## As2Be2Ca [P-3m1], +2% strain applied along the [0001] axis
PET-OMAD-S+D3(BJ) (machine-learned potential) results
lowest optical phonon at the zone centre (negative if imaginary): 95.20 cm⁻¹

## AsIn3N2 [Imm2]
PBE+D4 results
density of states within about 0.2 eV of the Fermi level: 0.095 states/eV per atom

## AlCo2Ti [P4/mmm], ε = -4.5% along [001], all other strain components zero
PBE results
density of states within about 0.2 eV of the Fermi level: 0.579 states/eV per atom
mean Fermi velocity: 2.952 10⁵ m/s
spin polarisation near the Fermi level: 11.07 %
largest spin moment on one atom: 0.429 μB
measured: unstrained AlCo2Ti (Fm-3m): ordered moment = 0.35 μB (for Co)

## W3Pt [Pm-3m]
PBE results
density of states within about 0.2 eV of the Fermi level: 0.768 states/eV per atom
mean Fermi velocity: 6.055 10⁵ m/s
shear modulus (Hill average): 121.5 GPa
Young's modulus (Hill average): 321.0 GPa
elastic constant C11: 386.1 GPa
elastic constant C12: 256.2 GPa

## Be2CLi2Se [P4mm]
PBE+D3 results
remark: doubtful: it includes the strain energy of another functional's geometry
formation energy: -0.38 eV per atom

## HgO8Pt2V2 [Fddd]
r2SCAN results
largest spin moment on one atom: 0.000 μB

## BiHo8Mn5Nd4 [Immm]
PBE results
formation energy: -0.02 eV per atom

## CMoSiW [P3m1], +2% biaxial strain parallel to (0001)
PBE results
volume: 13.0 Å³ per atom

## O6PbSrTi2 [Amm2]
MACE-MPA-0 (machine-learned potential) results
volume: 14.0 Å³ per atom

## B5N6Sb [R32]
LDA results
remark: doubtful
density of states within about 0.4 eV of the Fermi level: 0.355 states/eV per atom

## ordered SrHf0.5Ti0.5O3 [P4/mmm]
MACE-MPA-0 (machine-learned potential) results
volume: 13.3 Å³ per atom

## SmSbTe [P4/nmm], +3% biaxial strain in the (110) plane
PBE results
magnetic moment: 1.82 μB per atom

## ordered WS0.75Se1.25 [Pm]
PBE+D3(BJ) results
hole mass (harmonic mean over directions): 0.745 m_e

## molybdenum(IV) selenide, atomically thin sheet
rSCAN results
electron affinity: 4.11 eV

## ordered CuIn0.5Ga0.5O2 [C2/m], external pressure of 5 GPa
mBJ results
remark: doubtful
hole mass (harmonic mean over directions): 3.211 m_e

## ordered Na0.5Li0.5NbO3 [R3]
r2SCAN results
remark: doubtful: it includes the strain energy of another functional's geometry
formation energy: -2.67 eV per atom

## dimercury oxide [Pn-3m]
PET-OMat-S (machine-learned potential) results
volume: 24.6 Å³ per atom

## germanium(IV) oxide [I-4m2], +2% biaxial strain parallel to (100)
HSE06@PBE results
theoretical band gap: 5.18 eV
measured: unstrained GeO2 (rutile, P42/mnm): band gap = 4.68 eV

## HfSi4TaTi2 [Pmmm]
PBEsol results
volume: 15.2 Å³ per atom

## GeO6Si2 [C2]
PBEsol+D3(BJ) results
electron effective mass: 0.54 electron masses

## ordered Sn0.5Ge0.5Sb2Se4 [P1]
PBE results
formation energy: -0.23 eV per atom

## ordered In0.2Ga0.8As [Imm2], -1% biaxial strain parallel to (001)
GFN1-xTB (tight binding) results
volume: 24.0 Å³ per atom

## TiWCN [P3m1], -3% uniaxial strain along [0001], other dimensions held
PBEsol results
mean distance to the nearest neighbour: 2.136 Å
shortest distance from C to its first shell of neighbours: 2.125 Å
longest distance from C to its first shell of neighbours: 2.158 Å

## Fe2PtNi [P2/m]
PBE results
volume: 12.8 Å³ per atom

## WMo3S8 [Imm2], -1% uniaxial strain along [001]
r²SCAN+D3(BJ) results
energy relative to the unstrained cell: 1.280 meV/atom
uniaxial stress, positive in tension: -2.247 GPa

## HfTi3O8 [Cmmm], -1% biaxial strain in the (001) plane
LDA results
energy relative to the unstrained cell: 2.748 meV/atom
mean in-plane stress, positive in tension: -4.246 GPa

## Ge2S3Se [P3m1], on the lattice of Sn2S3Se
PBE+D3(BJ) results
remark: doubtful: the gap is so narrow that the bands may be crossed or inverted
theoretical smallest direct gap: 0.164 eV

## B2 nickel monoaluminide [Pm-3m]
rev-vdW-DF2 results
bulk modulus: 161 GPa
measured: bulk modulus = 158 GPa

## Hf2O6Zr [C222], lattice fixed to that of GeHf2O6
PBE results
theoretical band gap: 4.49 eV

## ordered InSe0.5S0.5 [P-6m2], +1.5% biaxial strain parallel to (0001)
PET-OMat-S+D3(BJ) (machine-learned potential) results
volume: 28.4 Å³ per atom

## CaCu5-type Cu5Sr [P6/mmm], -3% (0001) biaxial strain, out-of-plane dimension fixed
LDA (VWN) results
density of states within about 0.2 eV of the Fermi level: 0.483 states/eV per atom

## germanium(II) selenide, atomically thin sheet, in-plane uniaxial ε = -2%, ⊥ shortest lattice translation
HSE06 results
electron affinity: 3.23 eV